Simulation summary

Within rigid-ion Morse (force field), ZnO (zinc(II) oxide) is found to have an ω_max(Γ) of the simulation cell of 658.3 1/cm.

Within PET-OMat-S (machine-learned potential), C4 Mo1 Nb1 W2 in Cmm2 is found to have an average volume per atom of 10.8 Å³/atom.

Al4 Pd1 Ru3 in Pmmm was studied in GGA-PBEsol, where its density of states within about 0.2 eV of the Fermi energy equals 0.525 states/eV per atom, its VRH shear modulus G equals 112.2 GPa, its E_VRH equals 285.3 GPa, its Poisson's ratio (Voigt–Reuss–Hill average) equals 0.272, its polycrystalline longitudinal elastic wave velocity v_l equals 6.660 km s⁻¹ and its aggregate shear-wave velocity V_S equals 3.729 km s⁻¹.

ordered Na₂Al₀.₅In₀.₅I₃ in C2/m was studied in PET-OMat-S (machine-learned potential), where its formation energy from the elements equals -1.01 eV atom⁻¹.

Within r²SCAN, InGaZnO₄ (IGZO) in R3m (under uniaxial strain of -1.5% in the [112̄0] direction) is found to have a calculated minimum direct band gap of 1.736 eV. Measurements on unstrained InGaZnO4 (R-3m) find a band gap of 3.27 eV (powder, optical gap).

Within r²SCAN, Al1 Ru3 Ta1 in Cmcm (remark: without LO-TO splitting) is found to have an ω_max(Γ) of 337 1/cm.

Within WC, HfW2C2 in R-3m is found to have a calculated VBM–CBM gap of 0.00 eV.

Within HSE, In₂S₃ (indium(III) sulfide) in Fddd is found to have a calculated VBM–CBM gap of 1.87 eV. Experiment gives In2S3 (I41/amd) a band gap of 2.1 eV.

As2 Co1 La1 Ru1 in I4̄m2 was studied in r²SCAN+SOC, where its density of states within about 0.2 eV of the Fermi energy equals 0.451 states/eV per atom.

C1 Hf1 V2 in Cmmm was studied in MVS, where its calculated VBM–CBM gap equals 0.00 eV.

Within LDA, Ge1 Mg1 O4 Zn2 in Pmm2 is found to have a formation energy from the elements of -1.85 eV atom⁻¹.

Within r²SCAN, Ag1 Cu2 Pd6 Zn3 in P1̄ is found to have a density of states within about 0.4 eV of the Fermi energy of 0.407 states/eV per atom, an ω_max(Γ) of the simulation cell of 236.2 1/cm and a Pd₂CuZn–Pd₂AgZn mixing energy (C2/m endmembers as reference) of 5.872 meV atom⁻¹.

rutile germania (under uniaxial strain of -2% in the [110] direction) was studied in GGA-PBEsol (remark: without LO-TO splitting), where its ω_max(Γ) equals 842 1/cm. As measured, unstrained GeO2 (rutile, P42/mnm) has a highest zone-centre phonon of 870 cm⁻¹ (B2g Raman).

Within evGW@r²SCAN, Pd1 Pt1 Se3 Te3 Ti1 in R3 is found to have a calculated VBM–CBM gap of 0.61 eV.

Al1 Ti2 in I4/mmm was studied in GGA-PBEsol, where its average volume per atom equals 16.3 Å³/atom.

damiaoite (PtIn₂) (under uniaxial strain of +1.5% in the [110] direction) was studied in MACE-MPA-0 (machine-learned potential), where its lowest Γ-point phonon frequency excluding acoustic modes (imaginary reported as negative) equals 121.6 1/cm.